Calculated properties

| formula | symmetry | system | method | average volume per atom [A^3/atom] | measured |
|---|---|---|---|---|---|
| Ba2LaSbO6 | C2/m | - | r2SCAN meta-GGA | 16.2 | - |
| Au2ICl | Cmm2 | - | r2SCAN+rVV10 | 28.4 | - |
| FeRu2Si2 | C2/m | - | DFT (PBE) | 12.4 | - |
| ThPtGe | P63/mmc | non-spin-polarized | r2SCAN+rVV10 | 21.6 | - |
| LaSi | Cmcm | - | r2SCAN meta-GGA | 25.8 | LaSi (Pnma): volume 25.16 Å³/atom (diffraction) |
| FeF3 | Pm-3m | - | r2SCAN meta-GGA | 14.2 | FeF3 (R-3c): volume 12.98 Å³/atom (diffraction) |
| Li4Si | R-3m | - | DFT (PBE) | 15.1 | - |
| Sc8Rh | P-62m | - | DFT (PBE) | 22.9 | - |
| TiVO4 | Cmmm | - | r2SCAN meta-GGA | 10.1 | - |
| RbNaNi2F6 | Amm2 | - | r2SCAN+rVV10 | 12.6 | - |
| Sc2RhAgBi2 | P-4m2 | - | r2SCAN+rVV10 | 22.8 | - |
| Ta4CoIr | I422 | - | r2SCAN meta-GGA | 16.4 | - |
| YCuAl2 | Cmcm | - | r2SCAN meta-GGA | 18.1 | - |
| AlZrO2N | P3m1 | - | rev-vdW-DF2 | 12.2 | - |
| Cs3Rb3SeS2 | P-62m | - | r2SCAN+rVV10 | 37.5 | - |
| BaBiF6 | P1 | - | r2SCAN+rVV10 | 14.5 | - |
| CsTiCl3 | Cmcm | - | r2SCAN+rVV10 | 27.1 | - |
| LiNiO2 | C2/m | - | r2SCAN+U+rVV10 | 8.1 | - |
| SrHgF2 | R-3m | - | HSE06 hybrid DFT | 30.7 | - |
| Mg5Mn2O8 | Immm | - | r2SCAN+U | 10.1 | - |
| Pt3O4 | Pm-3n | - | DFT (PBEsol) | 12.4 | - |
| Y2SnSe5 | I4/mmm | - | r2SCAN+rVV10 | 24.2 | - |
| CuFeOF3 | C2/m | - | r2SCAN+U | 11.2 | - |
| YP | F-43m | - | HSE06 hybrid DFT | 31.0 | YP (Fm-3m): volume 22.57 Å³/atom (diffraction) |